Calculated properties

rhombohedral GaMn3Li2O8 (space group R-3m) by LDA+U => theoretical band gap 0.0 eV
tetragonal WRbN2F (space group P4/mmm) by r²SCAN => volume 14 Å³ per atom
cubic FeBiSr2O6 (space group Fm-3m) by PBEsol (remark: not the ground state) => density of states within about 0.2 eV of the Fermi level 0.271 states/eV per atom, spin polarisation near the Fermi level -89.67 %, largest spin moment on one atom 2.301 μB
monoclinic ordered CoNiGe0.5Si1.5 (space group Pm), uniaxially strained by -1% along [001] by PBEsol => longest distance from Si to its first shell of neighbours 2.676 Å, mean transverse strain 0.380 %
CuAu-ordered InAgSe2 by WC (remark: without LO-TO splitting) => highest zone-center phonon 205 cm⁻¹; vs measured: InAgSe2 (I-42d): highest zone-centre phonon = 219 cm⁻¹ (single crystal, polarised far-infrared reflectivity at room temperature)
cubic ordered Sn0.375Ge0.625 (space group P-43m) by PBE => density of states within about 0.2 eV of the Fermi level 0.066 states/eV per atom
tetragonal TaYO4 (space group P-4m2) by PBE (remark: doubtful: it includes the strain energy of another functional's geometry) => formation energy -3.1 eV per atom; vs measured: TaYO4 (M' monoclinic, P2/c): formation enthalpy = -2067 kJ/mol (powder, 298 K, oxide melt solution calorimetry with literature oxide enthalpies)
orthorhombic GeZr3O8 (space group Pmmm) by r²SCAN => hole mass (harmonic mean over directions) 1.046 m_e